DFT results

- Sb4SSe2Te3 (Cm), +2% biaxial strain in the (001) plane: PET-OMAD-S+D3(BJ) (machine-learned potential) cell volume per atom 27.1 Å3/atom
- rhombohedral KO₃I: HSE06@PBE calculated smallest direct gap 3.539 eV [experiment: KO3I (P1): optical gap = 4.02 eV (single crystal, 298 K, optical absorption edge)]
- ordered Ta₀.₂Nb₀.₈P (#187), +2% (0001) biaxial strain: DFT (PBEsol) lattice parameter along the a axis 3.353 Å, c 16.36 Å, volumetric mass density 7.375 g/cc, nearest-neighbor distance averaged over all atoms 2.534 Å, distance from niobium to the closest atom in its first coordination shell 2.533 Å, distance from Nb to its farthest first-shell neighbor 2.535 Å
- HfN (#194), +3% (0001) biaxial strain: PET-MAD-S 1.6 (machine-learned potential) cell volume per atom 12.1 Å3/atom [experiment: unstrained HfN (Fm-3m): volume = 11.53 Å³/atom (diffraction)]
- ordered SrHf₀.₅Zr₀.₅O₃ (#99): r2SCAN meta-GGA cell volume per atom 14.1 Å3/atom
- La5ScO9 (R3): SevenNet-l3i5+D3(BJ) (machine-learned potential) cell volume per atom 15.7 Å3/atom
- Sr2HfTiO6 (I4/m), +2.4% biaxial strain in the (110) plane, other dimensions held: DFT (PBEsol) half-trace of the in-plane stress tensor (compression negative) 9.318 GPa
- AgLaO₂ (#166): DFT (PBEsol) harmonic average of the effective mass of holes over crystal directions 1.257 m0
- NbN (Fm-3m): RPBE DOS within ~0.2 eV of E_F 0.478 states/eV per atom, Fermi-surface average of v_F 8.199 10⁵ m/s, energy relative to the WC-type phase 186.6 meV/atom
- ordered In₀.₆Al₀.₄P (#160): r2SCAN meta-GGA (remark: without LO-TO splitting) highest-frequency Γ mode without LO–TO splitting 457 cm-1
- VMnSr₂O₆ (#123): DFT (PBEsol) DOS within ~0.2 eV of E_F 0.216 states/eV per atom, spin polarisation in the vicinity of the Fermi level -26.17 %, modulus of rigidity (Hill average) 115.5 GPa, Young's modulus (Voigt–Reuss–Hill average) 284.7 GPa, maximum local spin moment 2.424 μB
- GeBi₂Te₄ (#166), under 3 GPa: rev-vdW-DF2 lattice parameter along the a axis 4.279 Å, c 40.24 Å, volumetric mass density 7.814 g/cc, nearest-neighbor distance averaged over all atoms 3.007 Å, distance from tellurium to the closest atom in its first coordination shell 2.957 Å, distance from Te to its farthest first-shell neighbor 3.217 Å [experiment: GeBi2Te4 (hexagonal, R-3m) at ambient pressure: density = 7.54 g/cm³ (experimental density); GeBi2Te4 (trigonal, R-3m) at ambient pressure: a = 4.322 Å]
- Zn₃Ni₄Si₃ (#6): DFT-LDA DOS within ~0.2 eV of E_F 0.258 states/eV per atom
- MoSnS₄ (#156): r2SCAN meta-GGA (remark: doubtful: it includes the strain energy of another functional's geometry) ΔE_f -0.52 eV atom⁻¹
- GeSiO4 (Cmmm), -0.8% biaxial strain in the (001) plane: DFT (PBE) (remark: without LO-TO splitting) highest-frequency Γ mode without LO–TO splitting 861 cm-1
- Ta₂MgO₆ (#65): DFT (PBEsol) ΔE_f -2.91 eV atom⁻¹